DFT results

Crystal & Symmetry & measured & Method & Remark & Volume [Å³/atom] \\
\hline
W4Mo3 & I4/mmm & - & EAM (force field) & - & 16 \\
CuAu-ordered GaSb0.5As0.5 & - & - & PBEsol & - & 26 \\
Si5C3 & P-43m & - & SCAN & - & 12 \\
Zr2AlN MAX phase & - & - & PET-OMAD-S (machine-learned potential) & - & 16 \\
Hf4Sc2FeSb2 & Amm2 & - & PBE & - & 21 \\
Y2HfSiO7 & Cm & - & LDA & - & 14 \\
ordered In0.5Ga0.5As & C2 & - & MACE-MPA-0 (machine-learned potential) & - & 27 \\
Cu2MnSn & Ama2 & Cu2MnSn (Fm-3m): volume = 14.72 Å³/atom (diffraction) & PBEsol & not the ground state & 14 \\
half-Heusler LiGaSi & - & volume = 18.83 Å³/atom (diffraction) & PET-OMat-S (machine-learned potential) & - & 17 \\
InAlSe2 & Cm & - & PBE+D3(BJ) & - & 24 \\
Rh & - & volume = 13.75 Å³/atom (diffraction) & PW91 & - & 14 \\
LiZnPSe4 & I-4 & - & PET-OMAD-S (machine-learned potential) & - & 24 \\
Ga2AsN & P-4m2 & - & PBEsol & - & 16 \\
TiCo & Pm-3m & - & PBEsol & - & 13 \\
WSTe & R3m & - & MACE-MPA-0+D3(BJ) (machine-learned potential) & - & 20 \\
ZrTiSi2 & Pmn21 & - & SevenNet-0 (machine-learned potential) & - & 16 \\
ordered Al0.75Ga0.25P & Pm & - & PBEsol & - & 20 \\
pyrite-type PdSe2 & - & PdSe2 (Pbca): volume = 21.20 Å³/atom (diffraction) & PBE & - & 21 \\
InGaSe2 & P3m1 & - & PBE+D3(BJ) & - & 27 \\
orthorhombic OsB2 & Pmmn & volume = 9.18 Å³/atom (diffraction) & PBE & - & 9 \\
TaMoS4 & Pm & - & PBE+D3(BJ) & - & 18 \\
In2PSb & R-3m & - & PBE & - & 25 \\
Sr2Au2AsBi & Amm2 & - & PBEsol & - & 27 \\
BaSr2Ti3O9 & P-3m1 & - & r2SCAN & - & 12 \\